{"compound": "SrRu2Pb2", "space_group": "I4/mmm", "method": "LDA", "volume [Å³ per atom]": 23.3}
{"compound": "YGa3", "space_group": "Pm-3m", "method": "LDA", "volume [Å³ per atom]": 18.0}
{"compound": "In2GaAlSb4", "space_group": "P3m1", "method": "PET-OMAD-S (machine-learned potential)", "volume [Å³ per atom]": 31.7}
{"compound": "C7H9N", "space_group": "C2/c", "system": "at 1.5 GPa", "method": "PET-MAD-S 1.6+D3(BJ) (machine-learned potential)", "volume [Å³ per atom]": 7.9, "experiment": "C7H9N (C2/c) at ambient pressure: volume 9.41 Å³/atom (150 K, diffraction)"}
{"compound": "simple hexagonal tin", "method": "PBEsol", "volume [Å³ per atom]": 26.6, "experiment": "Sn (I41/amd): volume 27.06 Å³/atom (298 K, diffraction)"}
{"compound": "Ba4Cu2Au", "space_group": "P-1", "system": "P-1 ordered phase", "method": "r2SCAN", "volume [Å³ per atom]": 38.9}
{"compound": "LiLa2FeO6", "space_group": "R-3", "system": "(11-20) biaxial strain, ε = -2%", "method": "r2SCAN+rVV10", "remark": "not the ground state", "volume [Å³ per atom]": 10.8}
{"compound": "Co4FePtNi12", "space_group": "P-1", "system": "+2% uniaxial deformation along [100]", "method": "PBEsol", "volume [Å³ per atom]": 10.8}
{"compound": "ordered CuInS1.5Te0.5", "space_group": "C2", "system": "2 GPa", "method": "PBEsol", "volume [Å³ per atom]": 22.1}
{"compound": "Hg4Zn2S3Te3", "space_group": "P3m1", "system": "4.5 GPa", "method": "PET-MAD-S 1.6 (machine-learned potential)", "volume [Å³ per atom]": 26.2}
{"compound": "Th2FeSnN2As2", "space_group": "P-4m2", "method": "MACE-MPA-0 (machine-learned potential)", "volume [Å³ per atom]": 19.4}
{"compound": "ScGe2SbTe5", "space_group": "P3m1", "system": "(0001) biaxial strain, ε = -2%", "method": "rev-vdW-DF2", "volume [Å³ per atom]": 28.5}
{"compound": "POCl3", "space_group": "Pmn21", "system": "at 3 GPa", "method": "r2SCAN+D3(BJ)", "volume [Å³ per atom]": 22.3}
{"compound": "ThSi2-type yttrium disilicide", "space_group": "I4_1/amd", "method": "r2SCAN", "volume [Å³ per atom]": 19.2, "experiment": "YSi2 (P6/mmm): volume 17.71 Å³/atom (diffraction)"}
{"compound": "GeBi2S4", "space_group": "I-4m2", "method": "SevenNet-l3i5 (machine-learned potential)", "volume [Å³ per atom]": 25.1}
{"compound": "AgSn2Se3", "space_group": "Immm", "system": "(001) biaxial strain, ε = -2%", "method": "PBEsol", "volume [Å³ per atom]": 23.2}
{"compound": "KMgSbBr2Cl4", "space_group": "C2", "method": "PET-OMat-S (machine-learned potential)", "volume [Å³ per atom]": 32.6}
{"compound": "K2Ga2As3", "space_group": "P2_1/c", "system": "+2.25% uniaxial deformation along [100]", "method": "PET-OMAD-S (machine-learned potential)", "volume [Å³ per atom]": 26.1, "experiment": "unstrained K2Ga2As3 (P21/c): volume 25.95 Å³/atom (diffraction)"}
{"compound": "GeSe2", "space_group": "R-3m", "method": "vdW-DF-cx", "remark": "doubtful: it relaxed to a cell whose proportions differ from the given one's by over 8%", "volume [Å³ per atom]": 22.4}
{"compound": "ordered Cd0.25Hg0.75S", "space_group": "P-43m", "system": "(110) biaxial strain, ε = +3%", "method": "Stillinger-Weber (force field)", "volume [Å³ per atom]": 25.9}
{"compound": "C28H16N2", "space_group": "C2/c", "method": "HSE06+D3(BJ)", "volume [Å³ per atom]": 10.1, "experiment": "volume 10.38 Å³/atom (190 K, diffraction)"}
{"compound": "Ir8Ni", "space_group": "I4/mmm", "system": "+1.5% uniaxial deformation along [100]", "method": "HSE06", "volume [Å³ per atom]": 13.8}
{"compound": "KAuCdTe2", "space_group": "P2/c", "method": "mBEEF", "remark": "doubtful: it relaxed to a cell whose proportions differ from the given one's by over 8%", "volume [Å³ per atom]": 36.2}
{"compound": "ordered Sn0.5Ge0.5Si2C2", "space_group": "Cm", "system": "(010) biaxial strain, ε = -3.6%", "method": "PET-OMAD-S (machine-learned potential)", "volume [Å³ per atom]": 12.4}
{"compound": "GeH3Cl", "space_group": "Cmc21", "system": "at 1 GPa", "method": "r2SCAN+D3(BJ)", "volume [Å³ per atom]": 14.3}
{"compound": "Pb3ZnTe4", "space_group": "P-43m", "method": "LDA", "volume [Å³ per atom]": 40.8}
{"compound": "indium phosphide", "space_group": "P6_3/mmc", "method": "SCAN+rVV10", "volume [Å³ per atom]": 20.7, "experiment": "InP (F-43m): volume 25.03 Å³/atom (diffraction)"}
{"compound": "Fe3Ni5", "space_group": "R-3m", "system": "+0.8% biaxial strain in the (0001) plane", "method": "r2SCAN", "volume [Å³ per atom]": 11.1}
{"compound": "Sr3Zn4Si2", "space_group": "C2/m", "system": "1.5 GPa", "method": "r2SCAN", "volume [Å³ per atom]": 23.5}
{"compound": "Sc2LiCu2", "space_group": "I4/mmm", "method": "r2SCAN", "volume [Å³ per atom]": 17.5}
{"compound": "TiNiGe4", "space_group": "F222", "method": "r2SCAN", "volume [Å³ per atom]": 15.7}
{"compound": "C6FI2N3O6", "space_group": "C2", "system": "+2% uniaxial deformation along [001]", "method": "rVV10", "volume [Å³ per atom]": 16.0}